Computed values

BeHg3S4 [I-42m] was studied in r2SCAN, where its V/N equals 22 Å3/atom.
The Vac_{Sr}^× defect in Sr2IrPdO6 [P-1] (30-atom host supercell) was studied in r2SCAN, where its electronic density of states near the Fermi level (within about 0.4 eV) equals 0.347 states/eV per atom, its near-E_F spin polarization equals 51.99 %, its cell spin magnetic moment equals 6.985 Bohr magnetons and its maximum spin magnetic moment on a single atom equals 0.992 Bohr magnetons.
Within HSE06, MnNi2Zn [I4/mmm] (remark: doubtful: it includes the strain energy of another functional's geometry) is found to have a ΔE_f of -0.2 eV per atom.
Li2Al2SeS3 [C2] was studied in PET-MAD-S 1.6 (machine-learned potential), where its V/N equals 21 Å3/atom.
The (101) facet of Ca5Ag4Zn [P4/mmm] (14.3 Å thick film) was studied in HSEsol, where its electron work function equals 3.2 eV.
The N_{i}^× defect in Ba2S [P4/nmm] (24-atom supercell, Ba-rich conditions) was studied in r2SCAN, where its E_f equals -1.7 eV.
Ti4N [Cmmm] was studied in r2SCAN, where its length of lattice vector a equals 6.928 Å, its length of lattice vector b equals 6.973 Å and its length of lattice vector c equals 3.018 Å.
Within r2SCAN+SOC, the (10-10) surface of Zr6GeSb2 [P-62m] (13.0 Å film) is found to have an electron work function of 3.7 eV.
Within vdW-DF2, the Nb_{Pt} defect (next to 3 Se and 3 Te) in ordered PtSe1.2Te0.8 [P-3m1] (1/20 substitution) is found to have an electronic density of states near the Fermi level (within about 0.4 eV) of 0.377 states/eV per atom.
Within r2SCAN, Y4ScS4 [I4/m] is found to have an electronic density of states near the Fermi level (within about 0.4 eV) of 0.559 states/eV per atom.
Zr4PtIn2Ga [I4/mmm] was studied in SevenNet-l3i5 (machine-learned potential) (remark: doubtful: it relaxed to a cell whose proportions differ from the given one's by over 8%), where its ΔE_f equals -0.5 eV per atom.
The Cd_{Ga} defect (site 2 of 3) in Ga3Al3AsSb5 [P3m1] (1/12 substitution) was studied in TASK (remark: doubtful: the moment doesn't fit the electron count, so bands are partly filled on this k-mesh), where its cell spin magnetic moment equals 0.555 Bohr magnetons and its maximum spin magnetic moment on a single atom equals 0.071 Bohr magnetons.
Within HISS, the (010) facet of LuB2C [Pbam] (13.5 Å thick film) is found to have a computed band gap of 0.0 eV.
Within PBEsol, the Pd_{Pt} defect in Pt2In3 [P-3m1] (1/18 substitution) is found to have a substitution energy E_sub of 0.0 eV.
ordered MoS1.5Se0.5 [R3m] was studied in HSE12s, where its computed largest spacing between adjacent energy levels near the Fermi level equals 0.490 eV and its computed energy gap between occupied and unoccupied states equals 0.490 eV. Experiment gives MoS1.5Se0.5 (alloy, P63/mmc) an optical gap of 1.79 eV (1 layer, photoluminescence).
The (010) surface of Mn2GeO4 [Pbam] (9.3 Å film) was studied in r2SCAN+rVV10 (remark: not the ground state), where its EA equals 3.7 eV.
Within HSEsol, ScRu2CoGa4 [R-3m] is found to have an electronic density of states near the Fermi level (within about 0.2 eV) of 0.235 states/eV per atom.
Within LDA, the (100) facet of Ni2CuIn [I-4m2] (7.5 Å thick film) (remark: doubtful) is found to have an electronic density of states near the Fermi level (within about 0.2 eV) of 0.818 states/eV per atom.
Sr2IrNiO6 [I4/m] was studied in r2SCAN, where its length of lattice vector a equals 5.514 Å, its length of lattice vector c equals 7.937 Å, its calculated density equals 7.185 g/cm^3, its mean NN distance equals 2.071 Å and its shortest interatomic contact equals 1.929 Å.
Within PET-MAD-S 1.6 (machine-learned potential), the (101) surface of AcZnAsO [P4/nmm] (3.8 Å film) is found to have a surface energy per unit area of 0.7 J/m^2.
Within SevenNet-0 (machine-learned potential), the (101) surface of Y2Pd2Al [P4/mbm] (11.7 Å film) is found to have a surface energy per unit area of 1.0 J/m^2.
Within r2SCAN, the Ga_{i}^× defect in Co2Ga3 [P-3m1] (30-atom supercell, Ga-rich conditions) is found to have an E_f of 0.1 eV.
Zr2TiVS8 [P2/m] was studied in rVV10, where its electronic density of states near the Fermi level (within about 0.4 eV) equals 0.338 states/eV per atom, its near-E_F spin polarization equals 67.10 % and its maximum spin magnetic moment on a single atom equals 1.068 Bohr magnetons.
The (001) facet of MoNiB2 [Pnma] (8.9 Å thick film) was studied in PBEsol, where its electronic density of states near the Fermi level (within about 0.2 eV) equals 0.373 states/eV per atom.
Nb4AlSiC2 [P-6m2] was studied in PBEsol, where its softest optical mode frequency at q = 0 (negative if unstable) equals 96.31 cm⁻¹.
Within HSE06, the (100) facet of TiCuGeSi [P4/nmm] (7.2 Å thick film) (remark: doubtful) is found to have an electronic density of states near the Fermi level (within about 0.2 eV) of 0.367 states/eV per atom.
Within WC, the (100) facet of Rh2InSn [I4/mmm] (8.7 Å thick film) is found to have an electron work function of 4.5 eV.
YGa2AlN4 [Pmm2] was studied in HSE06, where its strong-absorption edge at α = 10 × 10⁴ cm⁻¹ equals 4.220 eV, its 589 nm reflectivity equals 15.86 %, its real part of the complex refractive index at 589 nm equals 2.324, its extinction coefficient at 589 nm equals 0.000, its real part of the complex refractive index at 193 nm equals 2.845 and its extinction coefficient at 193 nm equals 1.046.
WNi5PtCu5 [Cm] was studied in SevenNet-l3i5 (machine-learned potential), where its bulk elastic modulus equals 188 GPa.
The Mo_{Ti} defect in Ti2AlSn [P4/mmm] (1/16 substitution) was studied in HSE06, where its electronic density of states near the Fermi level (within about 0.4 eV) equals 0.473 states/eV per atom.
A neutral V-on-Pt antisite (site 3 of 4) in VMoPt4Si6 [Pm] (24-atom cell, from the pure elements) was studied in HSE06 (remark: doubtful: it includes the strain energy of another functional's geometry), where its E_f equals 2.1 eV.
The (110) facet of TaCo [Cmcm] (8.5 Å thick film) was studied in r2SCAN, where its surface energy per unit area equals 2.8 J/m^2.